FeB-type YPt (010) surface, thickness t = 9.0 Å by PBEsol → vacuum work function 3.64 eV
reidite (zirconium orthosilicate) (space group I4<sub>1</sub>/a, no. 88), (001) slab, thickness t = 5.3 Å by RPBE → IP 7.22 eV
In<sub>3</sub>Al<sub>2</sub>P<sub>5</sub> (space group Imm2, no. 44) by GFN1-xTB (tight binding) → average volume per atom 24.1 Å³/atom
Zr<sub>2</sub>GeSiO<sub>8</sub> (space group I-4, no. 82) by LAK (remark: doubtful: it includes the strain energy of another functional's geometry) → enthalpy of formation -3.15 eV per atom
MgIr<sub>2</sub>Si (110) surface (space group Fm-3m, no. 225), thickness t = 6.3 Å by PBEsol → vacuum work function 4.47 eV
SbAsN2, sheet by PBE → IP 4.88 eV
Mg<sub>6</sub>SbAs<sub>3</sub> (space group R-3m, no. 166) by SCAN → average volume per atom 24.4 Å³/atom
chalcopyrite AgAlS2 (space group I-42d) by PBEsol+D3(BJ) → computed band gap 1.80 eV; vs lab value: band gap 3.19 eV (the energy of the direct band-edge exciton, at 300 K, by thermoreflectance spectroscopy, on a single crystal)
Si<sub>3</sub>C (11-20) surface (space group R3m, no. 160), thickness t = 9.9 Å by WC → DOS near E<sub>F</sub> (about ±0.2 eV) 0.294 states/eV per atom
Pb<sub>2</sub>P<sub>2</sub>S<sub>7</sub> (001) surface (space group C2, no. 5), thickness t = 14.6 Å by PBEsol → CBM depth below vacuum 4.13 eV
Zn<sub>4</sub>S<sub>3</sub>Se (space group P3m1, no. 156), neutral zinc monovacancy (V<sub>Zn</sub>) (site 4 of 4), 32-atom supercell, elemental reference states by PET-OMat-S (machine-learned potential) → energy of formation 3.81 eV
YTaC<sub>2</sub> (11-20) surface (space group R-3m, no. 166), thickness t = 9.7 Å by RPBE → DOS near E<sub>F</sub> (about ±0.2 eV) 0.253 states/eV per atom
HfZrN<sub>2</sub> (space group C2/m, no. 12) by PBE → average volume per atom 12.0 Å³/atom
IGZO (11-20) surface (space group R3m, no. 160), thickness t = 6.6 Å by PBEsol → avg. NN distance r<sub>NN</sub> 1.938 Å, film thickness t from the outermost nuclear positions 5.233 Å, minimum atomic pair distance r<sub>min</sub> 1.850 Å
zirconium titanate (space group Pc, no. 7) by PBE → lattice parameter a 4.997 Å, b-axis lattice constant 4.998 Å, cell parameter along the c axis 5.413 Å, mass per unit volume 5.019 g cm⁻³, avg. NN distance r<sub>NN</sub> 1.923 Å, β (conventional cell) 96.33 °; vs lab value: ZrTiO4 (orthorhombic, Pbcn): density 5.15 g/cm³ (theoretical density from unit cell)
PbWS<sub>4</sub> (001) surface (space group I4<sub>1</sub>/a, no. 88), thickness t = 11.6 Å by LDA (remark: doubtful: it includes the strain energy of another functional's geometry) → E<sub>surf</sub> 0.28 J/m2